Computed values

Formula	Space group	System	measured	Theory	Remark	Result
K4AgCl5	I4	-	-	PET-MAD-S 1.6 (machine-learned potential)	-	second-order elastic constant C44 6.55 GPa; Hill-averaged Poisson ratio 0.290; polycrystalline longitudinal sound velocity 3.714 km/s; transverse sound velocity v_t of the polycrystalline aggregate 2.020 km/s; θ_D^el 218.4 K
clinopyroxene NaFeGe2O6	-	-	-	PBEsol+DMFT	not the ground state	largest lasting magnetic moment of any d shell in the paramagnetic regime 4.724 μB; instantaneous d-shell moment (maximum over sites) 4.749 μB
HfTaSnSe6	Cm	two-dimensional crystal, 2 layers	-	r2SCAN+D3(BJ)	-	mean distance to the closest neighbouring atom 2.624 Å; vertical height h between the lowest and highest atoms 9.401 Å; mean interlayer spacing ⟨d⟩ 6.176 Å
ScZn2Ga2(100)	I4/mmm	5.9 Å film	-	PBEsol	doubtful	electronic density of states near the Fermi level (within about 0.2 eV) 0.860 states/eV per atom
Ba3Al2Sn2	-	(100) film, about 11 Å thick, with In for the outermost Al	-	HSE06	-	WF 3.46 eV
β-WP2(100)	-	4.7 Å film	-	HSE06	doubtful	electronic density of states near the Fermi level (within about 0.2 eV) 0.390 states/eV per atom
Al4TeSeS2	Cm	-	-	rev-vdW-DF2	doubtful	directional harmonic mean hole mass ⟨1/m_h*⟩⁻¹ 0.400 m₀
LaCu2F6(010)	C2/m	8.1 Å film	-	HSE06	-	calculated band gap 0.83 eV
BaBi5(100)	Immm	7.6 Å film	-	WC	doubtful: the cell's symmetry or starting geometry may have kept it from a lower structure	WF 3.80 eV
ordered Zr0.75Ti0.25N(100)	I4/mmm	11.2 Å film	-	HSE06	-	electronic density of states near the Fermi level (within about 0.2 eV) 0.320 states/eV per atom
double perovskite Cs2NaErCl6	-	La substituting for Er, 1 in 4	-	PBEsol	-	a-axis length 10.70 Å; mean dopant-site bond length (CN = 6) 2.722 Å; ΔV/V (per-atom volumes) 2.255 %
Ba2Zn6In	P-3m1	-	-	SevenNet-l3i5 (machine-learned potential)	-	compression modulus 36 GPa
RuNiCu2(11-20)	R3m	5.1 Å film	-	SevenNet-0 (machine-learned potential)	-	specific surface energy 1.89 J m⁻²
Ti5PdSb2	C2/c	vanadium substituting for Ti (6-fold site), 1 in 20	-	r²SCAN	-	electronic density of states near the Fermi level (within about 0.4 eV) 1.080 states/eV per atom
GaAl2PAs2(001)	Immm	11.3 Å film	-	LDA	doubtful: it includes the strain energy of another functional's geometry	specific surface energy 0.85 J m⁻²
Ca2Pt3AlGe4	P-4m2	neutral H interstitial, 30-atom cell	-	r²SCAN	-	electronic density of states near the Fermi level (within about 0.4 eV) 0.344 states/eV per atom
Hf2NbAg	P4/mmm	neutral Hf vacancy, 32-atom cell	-	HSE06	-	electronic density of states near the Fermi level (within about 0.4 eV) 0.797 states/eV per atom
PbGeSi14C4	P1	-	-	GFN1-xTB (tight binding)	-	atomic volume 18.0 A^3/atom
Zr2S3Se	Pmn21	sheet, 1 layer	-	LDA	-	electron affinity χ 5.53 eV
B2 VRu(110)	Pm-3m	6.3 Å film	-	PBEsol	-	WF 4.76 eV
Y4Zn3Al	R-3m	-	-	PBEsol	-	atomic volume 22.1 A^3/atom
Ti4IrCo	P4/mmm	-	-	HSE06	-	electronic density of states near the Fermi level (within about 0.2 eV) 0.460 states/eV per atom; spin polarization near the Fermi level 5.37 %; largest local spin magnetic moment μ_spin 1.613 μB
Au6Ag5In(001)	Immm	6.1 Å film	-	r²SCAN	-	specific surface energy 1.08 J m⁻²
Ti3Ir2NiIn2Al(010)	Amm2	6.3 Å film	-	HSE06	-	electronic density of states near the Fermi level (within about 0.2 eV) 0.750 states/eV per atom
Pd5Sn7	I4mm	neutral Pd vacancy (5-fold site), 36-atom cell	-	PBEsol	-	electronic density of states near the Fermi level (within about 0.4 eV) 0.375 states/eV per atom
Mg2La3In4	C2/m	(010) surface, 5.0 Å film	-	r²SCAN	-	WF 3.49 eV
WP	P-6m2	-	WP (Pnma): Debye temperature = 472 K (single crystal, calorimetric, low-temperature specific heat)	PBEsol	-	second-order elastic constant C33 546.5 GPa; second-order elastic constant C44 190.5 GPa; Hill-averaged Poisson ratio 0.257; polycrystalline longitudinal sound velocity 6.070 km/s; transverse sound velocity v_t of the polycrystalline aggregate 3.474 km/s; θ_D^el 473.6 K
TaCu(110)	P4/nmm	7.9 Å film	-	PET-MAD-S 1.6 (machine-learned potential)	-	specific surface energy 2.43 J m⁻²
Heusler TiFe2Sn	-	-	-	PBEsol+DMFT	-	largest lasting magnetic moment of any d shell in the paramagnetic regime 0.107 μB; instantaneous d-shell moment (maximum over sites) 1.675 μB; quasiparticle mass renormalization 1.504
FePt	Pmma	-	FePt (CuAuI type, P4/mmm): ordered moment = 2.8 μB (for Fe, 300 K, atomically ordered)	PBEsol	-	electronic density of states near the Fermi level (within about 0.4 eV) 0.833 states/eV per atom; largest local spin magnetic moment μ_spin 2.788 μB
TaWGeSi3	P4mm	-	-	HSE06	-	electronic density of states near the Fermi level (within about 0.4 eV) 0.189 states/eV per atom
FeRhNi2(100)	I4/mmm	5.3 Å film	-	HSE06	-	electronic density of states near the Fermi level (within about 0.2 eV) 0.288 states/eV per atom; spin polarization near the Fermi level -13.71 %; largest local spin magnetic moment μ_spin 3.498 μB